Simulation summary

r2SCAN shifted to the HSE06 gap predicts that brookite TiO₂ (space group Pbca, #61) has a static index of refraction (electronic only) of 2.37, a high-frequency dielectric constant ε∞ of 5.59, a refractive index at a wavelength of 589 nm of 2.46, a long-wavelength refractive-index anisotropy of 0.080, a birefringence Δn at 589 nm of 0.093 and an Abbe number Vd of 19. When it is measured, the refractive index is 2.705 (brookite, single crystal, higher of two listed indices) and the size of the birefringence is 0.1173 (brookite, at 589 nm, 298 K). When TiO2 (P42/mnm) is measured, the electronic permittivity is 6.34 (average over crystal directions).
r2SCAN shifted to the HSE06 gap predicts that TlAsO₄ (space group Cmcm, #63) has a static index of refraction (electronic only) of 1.96, a high-frequency dielectric constant ε∞ of 3.85, a refractive index at a wavelength of 589 nm of 2.03, a long-wavelength refractive-index anisotropy of 0.077, a birefringence Δn at 589 nm of 0.068 and an energy at which direct absorption first reaches 1 per micrometre of 3.13 eV.
r2SCAN+rVV10 shifted to the HSE06 gap predicts that NaUBr6 (space group C2/c) has a static index of refraction (electronic only) of 1.92, a high-frequency dielectric constant ε∞ of 3.67, a refractive index at a wavelength of 589 nm of 2.00, a long-wavelength refractive-index anisotropy of 0.008, a birefringence Δn at 589 nm of 0.011 and an Abbe number Vd of 14.
r2SCAN+rVV10 shifted to the HSE06 gap predicts that NaICl₄ (space group C2/c, #15) has a static index of refraction (electronic only) of 2.00, a high-frequency dielectric constant ε∞ of 3.99, a refractive index at a wavelength of 589 nm of 2.10, a long-wavelength refractive-index anisotropy of 0.610, a birefringence Δn at 589 nm of 0.732 and an Abbe number Vd of 13.
r2SCAN shifted to the HSE06 gap gives alpha-ZnP₂ a static index of refraction (electronic only) of 2.94, a high-frequency dielectric constant ε∞ of 8.64, a refractive index at a wavelength of 589 nm of 3.24, a long-wavelength refractive-index anisotropy of 0.070, a birefringence Δn at 589 nm of 0.103 and an energy at which direct absorption first reaches 1 per micrometre of 2.63 eV. Measurements on it find a refractive index of 3.28 (single crystal, at 632.8 nm, in the basal plane, 293 K).
r2SCAN+rVV10 shifted to the HSE06 gap predicts that C₃H₈N₄O₂ (space group P2₁/c, #14) has a static index of refraction (electronic only) of 1.70, a high-frequency dielectric constant ε∞ of 2.89, a refractive index at a wavelength of 589 nm of 1.74, a long-wavelength refractive-index anisotropy of 0.376, a birefringence Δn at 589 nm of 0.429 and an Abbe number Vd of 24.
r2SCAN shifted to the HSE06 gap + SOC gives Np₃LiCs₂O₁₂ (space group R-3m, #166) a static index of refraction (electronic only) of 2.09, a high-frequency dielectric constant ε∞ of 4.37, a refractive index at a wavelength of 589 nm of 2.23, a long-wavelength refractive-index anisotropy of 0.148, a birefringence Δn at 589 nm of 0.271 and an energy at which direct absorption first reaches 1 per micrometre of 2.56 eV.
r2SCAN+rVV10 shifted to the HSE06 gap gives MgBiNaCl₆ (space group P-31c, #163) a static index of refraction (electronic only) of 1.88, a high-frequency dielectric constant ε∞ of 3.55, a refractive index at a wavelength of 589 nm of 1.94, a long-wavelength refractive-index anisotropy of 0.056, a birefringence Δn at 589 nm of 0.062 and an Abbe number Vd of 24.
r2SCAN+U+rVV10 shifted to the HSE06 gap gives MoVO₅ (space group P1, #1) a static index of refraction (electronic only) of 2.38, a high-frequency dielectric constant ε∞ of 5.68, a refractive index at a wavelength of 589 nm of 2.73, a long-wavelength refractive-index anisotropy of 0.341, a birefringence Δn at 589 nm of 0.820 and an energy at which direct absorption first reaches 1 per micrometre of 2.17 eV.
r2SCAN+rVV10 shifted to the HSE06 gap predicts that Ho₂₁Cs₆S₃₄Cl (space group C2/m, #12) has a static index of refraction (electronic only) of 2.26, a high-frequency dielectric constant ε∞ of 5.13, a refractive index at a wavelength of 589 nm of 2.39, a long-wavelength refractive-index anisotropy of 0.009, a birefringence Δn at 589 nm of 0.012 and an Abbe number Vd of 13.
r2SCAN shifted to the HSE06 gap predicts that OsNa₅O₄N (space group Cmcm, #63) has a static index of refraction (electronic only) of 1.84, a high-frequency dielectric constant ε∞ of 3.38, a refractive index at a wavelength of 589 nm of 1.90, a long-wavelength refractive-index anisotropy of 0.113, a birefringence Δn at 589 nm of 0.112 and an energy at which direct absorption first reaches 1 per micrometre of 2.75 eV.
r2SCAN+rVV10 shifted to the HSE06 gap gives C₁₆H₁₀BrNO₂ (space group P-1, #2) a static index of refraction (electronic only) of 1.84, a high-frequency dielectric constant ε∞ of 3.39, a refractive index at a wavelength of 589 nm of 1.91, a long-wavelength refractive-index anisotropy of 0.159, a birefringence Δn at 589 nm of 0.178 and an Abbe number Vd of 17.